Simulation summary

Rh3ReAs4 [Pm, #6] (-2% biaxial strain in the (001) plane) was studied in HSEsol, where its V/N equals 15 Å³/atom.

Within DFT (r2SCAN), hexagonal La2O2S (+4.5% biaxial strain in the (0001) plane) (remark: without LO-TO splitting) is found to have a highest Γ-point phonon frequency of 437 cm-1.

Within WC, Ag3Zn [Pm-3m, #221] (on the lattice of Ag3Hg) is found to have a near-Fermi-level density of states (DOS, window half-width ≈ 0.2 eV) of 0.288 states/eV per atom and an average Fermi velocity of 11.47 10⁵ m/s.

MgZn2Cl6 [C2/m, #12] (-0.75% biaxial strain in the (001) plane) was studied in rVV10 (remark: doubtful), where its hole eff. mass (directional harmonic avg.) equals 1.478 m₀.

Within DFT (PBEsol), YRh2GaSi [P4/nmm, #129] is found to have a bulk modulus B of 158 GPa.

Within PET-MAD-S 1.6 (machine-learned potential), MgGe2 [P6/mmm, #191] is found to have a heat of formation of 0.2 eV atom⁻¹.

Within DFT (PBEsol), Ru4Pt2NiAl7 [C2/m, #12] is found to have a near-Fermi-level density of states (DOS, window half-width ≈ 0.4 eV) of 0.225 states/eV per atom, a shear modulus (VRH average) of 120.8 GPa, a VRH-averaged elastic modulus E of 304.7 GPa, a Poisson's ratio from the Hill-averaged bulk and shear moduli of 0.262, a v_L (polycrystal) of 6.303 km s⁻¹ and a speed of sound (shear waves, polycrystal) of 3.582 km s⁻¹.

Within HSE06+D3, CCl3F3Si [C2/m, #12] (+1.6% uniaxial strain along [100]) is found to have a unit-cell edge length a of 12.06 angstrom, a lattice parameter b of 9.333 angstrom, a lattice parameter c of 6.316 angstrom, a ρ_calc of 1.905 g/cm3, an average nearest-neighbor distance of 1.669 angstrom and a shortest Cl nearest-neighbour distance of 2.008 angstrom. Experimentally, CCl3F3Si (C2/m) has a = 11.644, b = 9.383, c = 6.227 Å (single crystal, single-crystal X-ray diffraction, on the paper's own axes).

ZrTiSnSe6 [P3m1] was studied in rev-vdW-DF2, where its near-Fermi-level density of states (DOS, window half-width ≈ 0.2 eV) equals 0.171 states/eV per atom.

Within M08-HX, In3Se2S [P3m1, #156] is found to have a calculated E_gap of 3.3 eV.

Within rev-vdW-DF2, Sn2PtS3Se3 [P3m1, #156] is found to have a V/N of 23 Å³/atom.

Within DFT (r2SCAN), Ta6W5Nb [Immm] (-1% biaxial strain in the (001) plane) is found to have a longest Nb bond length in the first coordination shell of 2.837 angstrom and a strain perpendicular to the (001) plane of 1.108 %.